Computed values

Si2N2O [Cmc21], at 4 GPa by HSE06@PBE -> theoretical band gap 6.81 eV
zinc-blende ZnSe [F-43m] by HSE06 -> theoretical band gap 2.52 eV; vs experiment: band gap 2.67 eV (cubic, 300 K)
hexagonal ReB2, at 8 GPa by r2SCAN -> theoretical band gap 0.00 eV
KCl by GW (G0W0@PBEsol) -> theoretical band gap 8.04 eV; vs experiment: band gap 8.7 eV (single crystal, direct)
rhombohedral ScInN2 [R3m] by PBE -> theoretical band gap 1.21 eV
trigonal CaBGeH [P3m1] by PBEsol -> theoretical band gap 0.56 eV
GaAs, at 2 GPa by PBEsol -> theoretical band gap 0.58 eV; vs experiment: GaAs (zincblende, F-43m) at ambient pressure: band gap 1.42 eV (298 K)
tetragonal RbN3 [P4/mmm], +1.5% biaxial strain in the (100) plane by PBEsol0 -> theoretical band gap 5.62 eV
tetragonal Al2AsSb [P-4m2], -2% biaxial strain in the (001) plane by rSCAN -> theoretical band gap 1.04 eV
cubic LiZnP [F-43m] by LDA -> theoretical band gap 1.09 eV; vs experiment: band gap 2.04 eV (direct)
trigonal AlBNP [P3m1] by PBE -> theoretical band gap 1.30 eV
3R-AgInO2, -0.5% biaxial strain in the (0001) plane by SCAN -> theoretical band gap 0.65 eV; vs experiment: unstrained AgInO2 (R-3m): band gap 2.0 eV
cubic BN [F-43m], -3% uniaxial strain along [110] by GW (G0W0@PBE) -> theoretical band gap 5.75 eV; vs experiment: unstrained BN (zincblende, F-43m): band gap 6.4 eV (300 K)
2H graphite (C), +3% shear strain between [1-100] and [11-20] by HSE06 -> theoretical band gap 0.00 eV; vs experiment: unstrained C (graphite, P63/mmc): band gap 0.0 eV (0 K)
B1 BaSe, -3% uniaxial strain along [111] by rev-vdW-DF2 -> theoretical band gap 1.95 eV; vs experiment: unstrained BaSe (NaCl type, Fm-3m): band gap 3.42 eV (single crystal, 2 K, indirect, X conduction band to Gamma valence band)
rhombohedral CaGeN2 [R-3m] by r2SCAN -> theoretical band gap 1.24 eV
half-Heusler TiCoSb, at 4 GPa by GW (G0W0@PBE) -> theoretical band gap 1.37 eV
antifluorite Li2Se [Fm-3m], -1% biaxial strain in the (111) plane by PBE0 -> theoretical band gap 4.85 eV
wurtzite MgSe [P63mc], at 6 GPa by MS2 -> theoretical band gap 3.84 eV; vs experiment: MgSe (zinc blende, F-43m) at ambient pressure: band gap 4.05 eV (300 K)
tetragonal TiMoCu2 [P4mm] by LDA -> theoretical band gap 0.00 eV
bulk Janus 2H-MoSSe, -1% biaxial strain in the (0001) plane by LDA -> theoretical band gap 0.75 eV; vs experiment: MoSSe (P3m1): optical gap 1.68 eV (film, 1 layer, photoluminescence)
LiYSe2 [R-3m] by HSE06@PBE -> theoretical band gap 2.35 eV
trigonal MgZnO2 [P3m1], -2% biaxial strain in the (0001) plane by HSE06@PBE -> theoretical band gap 3.61 eV; vs experiment: MgZnO2 (alloy, P63mc): band gap 4.5 eV (film)
SiC [P3m1], +0.75% biaxial strain in the (0001) plane by GW (G0W0@PBE) -> theoretical band gap 1.38 eV; vs experiment: unstrained SiC (2H, P63mc): band gap 3.33 eV (indirect, exciton gap)
marcasite-type RuAs2 [Pnnm], -2.25% biaxial strain in the (100) plane, other dimensions held by GW (G0W0@PBEsol) -> theoretical band gap 0.81 eV; vs experiment: unstrained RuAs2 (Pnnm): band gap 0.8 eV (powder, 300 K, optical reflectance)
AlH3 [R-3c], at 5 GPa by LDA (VWN) -> theoretical band gap 2.41 eV; vs experiment: AlH3 (R-3c) at ambient pressure: optical gap 3.72 eV (powder, UV-vis diffuse reflectance absorption edge)
trigonal Ti2O3 [P-3m1] by PBE -> theoretical band gap 0.00 eV; vs experiment: Ti2O3 (α, R-3c): band gap 0.1 eV (approximate value)
rhombohedral KScO2 [R-3m] by HSE06 -> theoretical band gap 5.37 eV
tetragonal NbCo2Al [P4/mmm] by r2SCAN -> theoretical band gap 0.00 eV
rutile SnO2 [P42/mnm], at 8 GPa by revPBE+D3 -> theoretical band gap 0.70 eV; vs experiment: SnO2 (P42/mnm) at ambient pressure: band gap 3.5 eV (approximate)
hexagonal BaAuP [P63/mmc] by HSE06 -> theoretical band gap 0.00 eV
cubic LiAlSi [F-43m], at 10 GPa by HSE06 -> theoretical band gap 0.48 eV